First-principles data

[DFT (PBEsol)] hexagonal In1 Sn1 (No. 194), +0.5% (11-20) biaxial strain: strain energy Es = 0.180 meV per atom, mean in-plane stress σ∥ (positive = tensile) = 0.183 GPa
[GFN1-xTB (tight binding)] Co3NiSi4 (R3), -2% biaxial strain in the (0001) plane: strain energy Es = 6.865 meV per atom, mean in-plane stress σ∥ (positive = tensile) = -4.813 GPa
[PBE0@PBE] Hf2 S1 Se3, two-dimensional (2D) nanosheet, -1.6% uniaxial strain along the shortest lattice vector: conduction band minimum below the vacuum level = 4.42 eV
[PET-MAD-S 1.6+D3(BJ) (machine-learned potential)] monoclinic S1 Se1 Zr1 (No. 12): formation energy = -1.73 eV/atom
[DFT (PBEsol)] orthorhombic Cl3 Ga2 P3 Sb2 (No. 25): calculated band gap = 0.00 eV
[r2SCAN meta-GGA] trigonal Fe5 Mn1 (No. 164), -1.5% (0001) biaxial strain: density of states within about 0.2 eV of the Fermi energy = 0.514 states/eV per atom, spin polarization near the Fermi level = 22.86 %, max. atomic spin moment ms = 2.383 μ_B
[r2SCAN meta-GGA] orthorhombic Mg1 O4 Zn3 (No. 25): calculated lowest direct bandgap = 1.705 eV [measured: Mg0.25Zn0.75O (alloy, wurtzite, P63mc): band gap = 3.8 eV (film, 300 K, optical absorption)]
[DFT (PBE)] orthorhombic Al2 As1 Ga2 P3 (No. 38): calculated lowest direct bandgap = 1.431 eV
[r2SCAN meta-GGA] SnSiO4 (Cmmm): atomic volume = 9.9 Å³/atom
[PBE+U] orthorhombic Cr3 O9 Rb1 Ta1 (No. 31): atomic volume = 12.9 Å³/atom
[DFT (PBE)] monoclinic La1 S8 Ta2 Y1 (No. 8): mass per unit volume = 4.898 g/cm^3, ⟨dNN⟩ = 2.455 Å, length of lattice vector a = 18.16 Å, b lattice parameter = 4.767 Å, c = 6.627 Å, lattice angle β of the conventional cell = 90.66 °
[r2SCAN meta-GGA] Nb3VCN3 (Pmm2): density of states within about 0.2 eV of the Fermi energy = 0.511 states/eV per atom
[RPBE] WN (C2/m): calculated band gap = 0.00 eV
[DFT-LDA] tetragonal Al1 In1 Sb2 (No. 115), at 2 gigapascals: atomic volume = 29.8 Å³/atom
[DFT-LDA] trigonal Si1 Sn1 (No. 156): atomic volume = 25.7 Å³/atom
[DFT (PBEsol)] tetragonal Ga2 Ge1 Mg1 N4 (No. 82), +1.5% (001) biaxial strain: softest optical mode frequency at q = 0 (negative if unstable) = 201.4 1/cm
[DFT (PBEsol)] CsVMo2O8 (P-3m1), at 8 GPa: atomic volume = 15.5 Å³/atom [measured: CsVMo2O8 (P-3m1) at ambient pressure: volume = 18.45 Å³/atom (diffraction)]
[DFT (PBEsol)] In2PSb (P3m1), -3.6% biaxial strain in the (10-10) plane: c = 6.940 Å, mass per unit volume = 5.599 g/cm^3, ⟨dNN⟩ = 2.576 Å, minimum distance from In to its nearest neighbors = 2.507 Å, longest In–neighbour distance in the first coordination sphere = 2.757 Å, out-of-plane strain normal to (10-10) = 3.182 %
[GFN1-xTB (tight binding)] tetragonal C1 Ge4 (No. 119) (remark: without LO-TO splitting): ω_max(Γ) = 462 1/cm
[GLLB-SC] wurtzite indium phosphide (No. 186): conduction-band effective mass = 0.09 m_0 [measured: InP (P63mc): electron mass = 0.078 m_e (nanostructure, along c, magneto-photoluminescence up to 29 T)]
[DFT (PBE)] orthorhombic Br1 N1 Zn2 (No. 62): atomic volume = 18.8 Å³/atom
[SevenNet-l3i5 (machine-learned potential)] cubic Ca1 O3 Ta1 (No. 221) (remark: without LO-TO splitting): ω_max(Γ) = 635 1/cm
[rev-vdW-DF2] orthorhombic Al1 In1 N2 (No. 51): atomic volume = 17.0 Å³/atom
[DFT (PBEsol)] fcc scandium dihydride: density of states within about 0.2 eV of the Fermi energy = 0.234 states/eV per atom, average band velocity magnitude at EF = 5.661 10⁵ m/s
[PET-OMat-S (machine-learned potential)] tetragonal Ni3 Pt3 Sn2 (No. 115): formation energy = -0.31 eV/atom
[DFT-LDA] cubic Ag2 Li1 P1 (No. 225) (remark: doubtful: it includes the strain energy of another functional's geometry): formation energy = -0.18 eV/atom
[MACE-MPA-0 (machine-learned potential)] tetragonal titanium orthosilicate (TiSiO4) (No. 109): atomic volume = 9.3 Å³/atom
[PET-MAD-S 1.6 (machine-learned potential)] orthorhombic Al3 B8 Mg1 (No. 47), +2.4% (001) biaxial strain: atomic volume = 8.9 Å³/atom
[DFT (PBEsol)] monoclinic Br3 Cl3 Cu2 Rb2 (No. 8), ε_[100] = +1%, uniaxial: atomic volume = 25.8 Å³/atom
[SevenNet-0+D3(BJ) (machine-learned potential)] monoclinic Ba1 Cl1 Sb1 (No. 9), ε_[010] = +0.5%, uniaxial (remark: doubtful: it relaxed to a cell whose proportions differ from the given one's by over 8%; without LO-TO splitting): ω_max(Γ) = 175 1/cm
[HSE06 hybrid DFT] In1 Sb1 Se2 Te1, two-dimensional (2D) nanosheet: calculated lowest direct bandgap = 0.633 eV
[rev-vdW-DF2] trigonal Mo2 Se1 Te7 Ti2 (No. 156): length of lattice vector a = 3.608 Å, c = 27.36 Å, mass per unit volume = 6.782 g/cm^3, ⟨dNN⟩ = 2.725 Å, minimum distance from Mo to its nearest neighbors = 2.746 Å, longest Mo–neighbour distance in the first coordination sphere = 2.750 Å